* Pd1 Pt1 Si2 (space group Pmc2_1), -2% biaxial strain in the (001) plane, indexed on the ordered cell: PBE cell parameter a 3.487 Å, b lattice parameter 5.977 Å, unit-cell parameter c 5.736 Å
* Al1 O3 Sc1 (space group R3c): PBE0 computed band-gap energy 7.53 eV
* Fe1 Pd1 Si2 Zr1 (space group I-4m2), molybdenum on the zirconium site (MoZr), 1/5 substitution: PET-OMAD-S (machine-learned potential) substitution energy 2.88 eV
* Ag1 Pb3 (space group Fm-3m): rSCAN density of states N(E) averaged over approximately EF ± 0.4 eV 0.579 states/eV per atom
* Mo1 W2(100) (space group C2/m), t_film = 19.1 Å: PBE mean distance to the closest neighbouring atom 2.709 Å, height difference between the highest and lowest nuclei in the film 17.18 Å, shortest interatomic distance 2.646 Å
* hexagonal InN, germanium on the nitrogen site (GeN), 1/18 substitution: PBE (remark: doubtful: the moment doesn't fit the electron count, so bands are partly filled on this k-mesh) net spin magnetisation per cell 0.704 μ_B, max. atomic spin moment ms 0.116 μ_B
* B2 GaCo: MS2 computed band-gap energy 0.00 eV
* La1 Pt3 Si1 (space group Pm), neutral lanthanum monovacancy (VLa), 30-atom cell, chemical potentials of the pure elements: PET-OMAD-S (machine-learned potential) formation energy 4.54 eV
* MgZnSSe (space group P3m1): PBE ΔHf -1.06 eV atom⁻¹
* Hf1 N3 Ti2(001) (space group Immm), t_film = 4.6 Å: SevenNet-l3i5 (machine-learned potential) surface energy 2.63 J m⁻²
* O2 Ti1(001) (space group Pnma), t_film = 18.0 Å: PBEsol mean distance to the closest neighbouring atom 1.829 Å, height difference between the highest and lowest nuclei in the film 16.73 Å, shortest interatomic distance 1.769 Å
* Mg3Cd2ZnSe6 (space group Cm): PET-OMat-S (machine-learned potential) ΔHf -0.94 eV atom⁻¹
* Ge1 Hf1 Te4(110) (space group Cmc2_1), t_film = 7.7 Å: HSE06@PBE computed band-gap energy 0.98 eV [measured: bulk Ge1 Hf1 Te4 (Cmc21): band gap 0.6 eV (UV-vis-NIR absorption)]
* C1 Cl2 N2 Sr2(100) (space group C2/m), t_film = 4.8 Å: HSE06@PBE CBM depth below vacuum 1.41 eV
* Au4Cu (space group C2/m), (001) surface, 5.8 Å film: PBEsol vacuum work function 5.34 eV
* Al6 Co1 Rh1 (space group P-6m2), zinc on the aluminum site (ZnAl) (next to 3 Rh), 1/24 substitution: PBE cell parameter a 4.222 Å, unit-cell parameter c 7.681 Å, average of the 3 shortest interatomic distances from the doping site 2.492 Å, relative change in volume per atom -0.027 %
* GaBNP (space group R3m): PBE ΔHf -0.42 eV atom⁻¹
* Ba2 O6 Ti1 Zr1 (space group P4/mmm): rigid-ion Morse (force field) V/N 13.8 Å³ per atom
* Bi1 Sb1 Te3, silicon on the bismuth site (SiBi) in a sheet, 25% Si doping: PBE geometric thickness (center to center of the outermost atoms) 7.508 Å, average of the 6 shortest interatomic distances from the doping site 2.923 Å, per-atom area change ΔA/A0 -2.694 %
* SnGeO4 (space group P-421m), Ag substituting for Sn, 1 in 4: r2SCAN (remark: doubtful) net spin magnetisation per cell 0.500 μ_B, max. atomic spin moment ms 0.186 μ_B
* Pt1 S2 (space group P-3m1), free-standing 2D crystal, 3 ML: r2SCAN computed Eg (direct) 1.245 eV
* Ge3Si3N8 (space group R3), neutral Ge vacancy, 28-atom cell: PW91 net spin magnetisation per cell 3.999 μ_B, max. atomic spin moment ms 0.497 μ_B
* Ru2CoAl3 (space group Cmmm): PBEsol cell parameter a 4.132 Å, b lattice parameter 12.38 Å, unit-cell parameter c 2.961 Å
* In1 Sb3 Te6, neutral tellurium-on-antimony antisite (TeSb) (site 1 of 3) in a sheet, supercell of 20 atoms: PBE+D3 (remark: doubtful) vacuum work function 4.33 eV
* Si5Ge3 (space group P-43m): MACE-MPA-0 (machine-learned potential) maximum zone-centre vibrational frequency of the computational cell 373.6 1/cm, ΔE_mix vs. Fd-3m Ge and Fd-3m Si 19.78 meV atom⁻¹
* O2 Sn1 (space group P6_222): WC ΔHf -1.12 eV atom⁻¹ [measured: O2 Sn1 (rutile, P42/mnm): formation enthalpy -138.8 kcal/mol]
* In1 N3 Sc1 Y1, film, in (010) orientation,, ~7 Å thick, indexed on the ordered crystal's axes, outermost Y replaced by Ga: PBE ionization energy 4.64 eV
* Co1 Ge1 Ni1 Si1(010) (space group Pmc2_1), t_film = 11.6 Å: LDA (remark: doubtful: it includes the strain energy of another functional's geometry) surface energy 2.33 J m⁻²
* ordered Sn0.75Ge0.25 (space group P-4m2): SevenNet-l3i5 (machine-learned potential) V/N 32.6 Å³ per atom
* ordered Ta0.5Nb0.5P(010) (space group Pc), t_film = 14.1 Å: rev-vdW-DF2 (remark: doubtful: it includes the strain energy of another functional's geometry) surface energy 2.62 J m⁻²
* Bi1 Fe1 Mn1 O6 Sb1 (space group R3): PET-OMat-S (machine-learned potential) (remark: doubtful: the cell and its end members may not have kept one structure) Bi2MnFeO6–Sb2MnFeO6 mixing energy (R3 endmembers as reference) 3.244 meV atom⁻¹
* ordered Hf0.5Ti0.5Si2 (space group Amm2), neutral titanium-on-hafnium antisite (TiHf), supercell of 30 atoms: PBEsol density of states N(E) averaged over approximately EF ± 0.4 eV 0.283 states/eV per atom